Calculated properties

Mn3SnN (space group Pm-3m), C substituting for N, 1 in 7; r2SCAN; electronic density of states near the Fermi level (within about 0.4 eV): 0.668 states/eV per atom; spin polarization near the Fermi level: -56.44 %; total spin magnetic moment of the cell: 73.77 μ_B; maximum spin magnetic moment on a single atom: 3.349 μ_B
Fe₂PdNi₂ (space group P4/mbm); PBEsol (remark: without LO-TO splitting); ω_max(Γ): 356 1/cm
Rb4OBr2 (space group I4/mmm), (100) surface, 8.1 Å film; HSE06; γ_surf: 0.2 J m-2
Ta₄Mo (space group I4/m); PBEsol; volume: 17 Å^3/atom
GaAl₃N₂Sb₂ (space group Cmm2), point defect S(Sb), 1 in 8; HSE06; electronic density of states near the Fermi level (within about 0.4 eV): 0.154 states/eV per atom
CaPd₂PAs(100) surface (space group I4mm), 6.3 Å film; r2SCAN; γ_surf: 1.0 J m-2
In2Al3P3As2 (space group Imm2); mTASK; computed largest gap near EF: 2.436 eV; computed E_LUMO − E_HOMO: 2.436 eV
Cu4La3SbO4S2Se2 (space group I4mm); r2SCAN; average electron effective mass: 0.67 m_e
Mg4La2IrRh (space group Amm2), (010) surface, 8.3 Å film; r2SCAN; electronic density of states near the Fermi level (within about 0.2 eV): 0.687 states/eV per atom
MgHgTeSe (space group Pm); PET-OMAD-S (machine-learned potential); polycrystalline shear modulus in the Voigt-Reuss-Hill approximation: 11.64 GPa; Young's modulus (Voigt–Reuss–Hill average): 31.94 GPa; Γ-point frequency of the computational cell's topmost phonon branch: 267.9 1/cm; ΔE_mix vs. Pmn21 MgHgTe₂ and Pmn21 MgHgSe₂: 11.43 meV per atom; ν (Hill average): 0.372; longitudinal sound speed in the polycrystalline material: 3.126 km/s
Y₃Ni₂CuAl₃(10-10) surface (space group P-62m), 12.1 Å film; HSE06; computed band gap: 0.0 eV
NiAgIn₂(100) surface (space group Imm2), 8.8 Å film; HSE06; electron work function: 4.0 eV
In₄GaAlN₆ (space group R3), point defect Ge(In) (site 2 of 2), 1 in 8; PET-OMat-S (machine-learned potential); substitution energy E_sub: 0.5 eV
Sn₂Si₃C₂Ge₃ (space group I-4m2), point defect Ga(Si) (next to 4 C), 1 in 15; PBEsol; substitution energy E_sub: -0.7 eV
LaPd₂GaGe(100) surface (space group P4/nmm), 8.6 Å film; rMS-RPBEl; computed band gap: 0.0 eV
spinel silicon nitride; RPA@r2SCAN; formation enthalpy: -1.1 eV atom⁻¹; vs experiment: formation enthalpy -776 kJ/mol (powder, oxide melt drop solution calorimetry)
HfZrCN(100) surface (space group I-4m2), 6.9 Å film; HSE06; electron work function: 2.7 eV
Ba₃Al₂Ge₄ (space group C2/m); PBEsol; smallest interatomic separation: 2.555 angstrom
ZrAu₂Al (space group Fm-3m), point defect Nb(Zr), 1 in 8; r2SCAN; substitution energy E_sub: 2.0 eV
TiNbNi(010) surface (space group Ima2), 12.1 Å film; r2SCAN+rVV10; electronic density of states near the Fermi level (within about 0.2 eV): 1.071 states/eV per atom
Zn3Ga2Ge3N8 (space group P-4), neutral Ga vacancy (site 2 of 2), 32-atom cell, from the pure elements; HSE06 (remark: doubtful: it includes the strain energy of another functional's geometry); ΔEf: 7.6 eV
SrCaCdP₂ (space group Cmc2₁); PBEsol; reciprocal of the direction-averaged inverse hole effective mass: 0.311 m_e; polycrystalline shear modulus in the Voigt-Reuss-Hill approximation: 32.98 GPa; Young's modulus (Voigt–Reuss–Hill average): 81.27 GPa; Γ-point frequency of the computational cell's topmost phonon branch: 283.3 1/cm; ν (Hill average): 0.232; longitudinal sound speed in the polycrystalline material: 4.774 km/s
Ba2CrO3F (space group P4/nmm), (100) surface, 7.9 Å film; HISS; computed band gap: 3.2 eV
Mg2CdY3PtCu2 (space group Amm2); rSCAN; computed band gap: 0.0 eV
FeNi₂W (space group P4/mmm); PBEsol; electronic density of states near the Fermi level (within about 0.4 eV): 0.762 states/eV per atom
elpasolite Rb₂NaCuF₆; PBEsol+DMFT; largest persistent d-electron local moment in the paramagnet: 1.795 μ_B; maximum equal-time d-shell moment: 1.843 μ_B
MgZr₄Se₈ (space group C2/m), point defect S(Se) (site 1 of 3), 1 in 16; PBEsol; substitution energy E_sub: -0.4 eV
RhSn2 (space group I4/mcm), (101) surface, 4.2 Å film; HISS; electron work function: 4.8 eV
TaNbN₂(11-20) surface (space group P-6m2), 4.4 Å film; PBEsol; electronic density of states near the Fermi level (within about 0.2 eV): 0.831 states/eV per atom
CoCu₅Al₄ (space group C2/m); PET-OMat-S (machine-learned potential); polycrystalline shear modulus in the Voigt-Reuss-Hill approximation: 53.51 GPa; Young's modulus (Voigt–Reuss–Hill average): 139.7 GPa; ν (Hill average): 0.305; longitudinal sound speed in the polycrystalline material: 5.667 km/s; transverse wave speed cT in a polycrystalline solid: 3.001 km/s; elastic Debye temperature θD: 418.9 K
CaY₂Se₄(110) surface (space group Imma), 14.5 Å film; HSE06; average nearest-neighbor distance: 2.827 angstrom; slab thickness between the outermost nuclei: 12.99 angstrom; smallest interatomic separation: 2.759 angstrom
SnGeSe₄ (space group P2₁/m); BEEF-vdW (remark: doubtful: it includes the strain energy of another functional's geometry); formation enthalpy: -0.2 eV atom⁻¹